Ti₅AlPb₂ (space group I4/mcm) / r2SCAN / modulus of elasticity in shear 63 GPa / tensile modulus 157 GPa
dinickel boride (space group I4/mcm) / r2SCAN / magnetic moment per atom 0.00 μB per atom
A-site-ordered perovskite NdCu₃Mn₄O₁₂ / r2SCAN / K_0 227 GPa
Li₂NiSi (331) surface (space group F4̄3m), non-spin-polarized / r2SCAN / E_surf 1.03 J m-2
Ag2InGaS4 (space group I-4), neutral Ag vacancy, Ag-rich / r2SCAN / defect formation energy 1.07 eV
Tb₅SiSe₅ (space group C2/m) / r²SCAN+rVV10 (remark: 4f moments left out) / magnetic moment per atom 0.00 μB per atom
TaRu₂ (112) surface (space group Pnma) / r2SCAN / E_surf 3.01 J m-2
rock salt manganese(II) telluride (100) surface (space group Fm3̄m) / r2SCAN / ionization potential (IP) 4.59 eV [observed: MnTe (P63mc): ionisation energy 5 eV (film, UPS work function plus XPS valence-band maximum)]
Sc₆ZnTe₂ (101̄0) surface (space group P6̄2m) / r²SCAN+rVV10 / E_surf 1.10 J m-2
SrAg9Zn2 (space group I41/amd), (111) surface / r2SCAN / E_surf 0.96 J m-2
LaRh2B2N (space group I4/mmm) / r2SCAN / E_form -1.06 eV atom⁻¹
Ga₁₆Al₁₆SbAs₃₁ (space group Fmm2) / r²SCANh / computed energy band gap 1.88 eV
ScTi₂N₂ (space group C2/m) / r2SCAN / density 4.64 g/cc / E_hull (compound itself excluded from the hull) 119 meV atom⁻¹ / E_coh per atom 6.21 eV atom⁻¹ / density of states at the Fermi level 0.37 per eV per atom
Bi₁₆HfZr₇O₄₀ (space group Cm) / r²SCANh / magnetic moment per atom 0.00 μB per atom
NiAs-type titanium monoantimonide / r2SCAN / K_0 94 GPa
Ag₂CdSiS₄ (space group I4̄2m), temperature: 300, carriers: electrons, doping: 19 / AMSET in r²SCAN with spin-orbit coupling / μ_e (AMSET, 300 K) 151 cm²/Vs / S (AMSET, n_e = 10¹⁹ cm⁻³, T = 300 K) -135 μV/K / peak n-type thermoelectric power factor S²σ at room temperature from AMSET 5.2 μW/(cm K²)
perovskite LaTmO₃ (100) surface / r2SCAN / E_surf 1.18 J m-2
Mg2ZnSe2S (space group Cmc21) / r²SCANh / computed energy band gap 3.71 eV
Ta₃MnPt₁₂ (211) surface (space group Im3̄m) / r2SCAN / E_surf 2.11 J m-2
CuZn₂AlS₄ (110) surface (space group I4̄2m) / r²SCAN+rVV10 / E_surf 0.76 J m-2
CoGe (space group Pm-3m) / r2SCAN / K_0 176 GPa
YCuO3 (space group Pnma), (201) surface / r2SCAN / E_surf 1.31 J m-2
rutile stannic oxide / TASK / computed min. direct gap minus E_g (TASK mGGA) 0.00 eV
Ca₃Si₂P₄ (space group P2₁/c) / r2SCAN / density 2.53 g/cc / E_hull (compound itself excluded from the hull) -67 meV atom⁻¹ / E_coh per atom 4.28 eV atom⁻¹
AuIrTe₄ (100) surface (space group P2/m) / r2SCAN / WF 5.19 eV
Lu₂UO₆ (013) surface (space group Immm) / r2SCAN / E_surf 1.01 J m-2
LaIr₂In₂ (space group P4/nmm) / r2SCAN / density 11.26 g/cc / E_hull (compound itself excluded from the hull) 117 meV atom⁻¹ / E_coh per atom 5.09 eV atom⁻¹ / density of states at the Fermi level 0.46 per eV per atom
Ho₅Sb₄Se (space group I4/m) / r²SCAN+rVV10 / modulus of elasticity in shear 46 GPa / tensile modulus 114 GPa
CdZn₁₅Si₈O₄₀ (111) surface (space group P1) / r2SCAN (remark: may be polar) / E_surf 1.03 J m-2
BaZn(SeO₃)₂ (space group P2₁/c) / r2SCAN / modulus of elasticity in shear 15 GPa / tensile modulus 40 GPa
TiNbFe₄ (space group P3̄m1) / r2SCAN / modulus of elasticity in shear 91 GPa / tensile modulus 228 GPa
Bi₇CuSb₂₄Se₄₈ (space group Cm) / r²SCAN+rVV10 / computed energy band gap 0.00 eV